Computed values

HSE06 predicts that BiBO3 (P21/c) has a theoretical smallest direct band-gap energy E$_g$,dir of 4.43 eV. r2SCAN predicts that the (010) Ta$_3$SiTe$_6$ surface (Pnma) has an adsorption energy of intact H$_2$O (r²SCAN) of -0.10 eV. HSE06 gives tetragonal SrSnO$_3$ (I4/mcm) a theoretical band-gap energy of 3.57 eV. When SrSnO3 (Pnma) is measured, the band gap is 3.88 eV (powder, optical absorption edge). HSEsol gives Cs16Hg7CdI8Br24 (Cm) a net magnetization of 0.00 Bohr magnetons per atom. r2SCAN+rVV10 predicts that ZrSnO$_4$ (I4$_1$/a) has a density of 6.67 g/cc, a decomposition energy (negative if stable) of 75 meV per atom and an atomisation energy per atom of 6.28 eV atom⁻¹. the study of doping limits (r2SCAN+rVV10, against HSE06's band edges) predicts that Ge2As2Se5 (P-3m1) has an n-type Fermi-level pinning position below the conduction band edge of 1.13 eV and a p-type Fermi-level pinning energy above the valence-band maximum of 0.20 eV. r2SCAN+rVV10 gives the (011) Y$_2$Ag$_2$Zn surface (Immm) a work function φ of 3.15 eV. r2SCAN predicts that ZnAlPS (R3m) has an average volume per atom of 20.0 Å^3/atom. r2SCAN gives the (221) surface of Ti3SnC4 (Pm-3m) a γ$_{surf}$ of 1.49 J/m². r2SCAN predicts that MnSb2O4 (P42/mbc) has an average volume per atom of 16.3 Å^3/atom. RPBE predicts that the (001) Cr$_3$Al surface (P4/mmm) has an energy of carbon adsorption with the revised Perdew–Burke–Ernzerhof (RPBE) functional of 0.59 eV, an energy of oxygen adsorption with the revised Perdew–Burke–Ernzerhof (RPBE) functional of -1.40 eV and a carbon adsorption energy minus oxygen adsorption energy calculated with the RPBE functional of 1.99 eV. r2SCAN+rVV10 gives Ca$_4$As$_2$S (Fd$\bar{3}$m) a depth of the in-gap state of the self-trapped hole of 0.46 eV and a STH binding energy of 0.11 eV. r2SCAN predicts that CrB-type HfNi has a shear modulus of 35 GPa and an elastic modulus of 98 GPa. r2SCAN gives HfWO$_4$ (P$\bar{1}$) an ε$_∞$ (r2SCAN) of 6.85. r2SCAN predicts that the (100) ErPt$_2$Si surface (Pnma) has a work function φ of 2.95 eV. r2SCAN predicts that Sr$_4$FePtO$_8$ (Cmmm) has an average volume per atom of 13.6 Å^3/atom. HSE06 predicts that Ag$_4$Zn$_7$In$_4$SnTe$_{16}$ (I$\bar{4}$) has a density of 5.61 g/cc and a decomposition energy (negative if stable) of 43 meV per atom. r2SCAN gives Ce2Co3Ge5 (Ibam) a bulk modulus B$_0$ of 104 GPa. HSE06 predicts that wulfenite (PbMoO4) (I41/a) has a theoretical band-gap energy of 3.99 eV. HSE06 predicts that RbInO (C2/m) has a theoretical band-gap energy of 1.11 eV. r2SCAN gives Ca2CoIrO6 (P21/c) a surface V_O formation energy of 1.47 eV. r2SCAN gives a dilute P solute in HfTi$_2$C$_3$ (Immm) a phosphorus heat of solution of -0.29 eV, a dissolution energy of phosphorus at saturation of 1.35 eV and a lattice volume change per dissolved phosphorus atom of 10.1 Å³. RPBE gives the (0001) Zr$_3$ON surface (R$\bar{3}$) an energy of hydrogen adsorption with the revised Perdew–Burke–Ernzerhof (RPBE) functional of -0.872 eV. r2SCAN+rVV10 predicts that La$_2$GaTe (Cmcm) has a lowest energy change on exchanging the positions of two dissimilar atoms of 0.74 eV.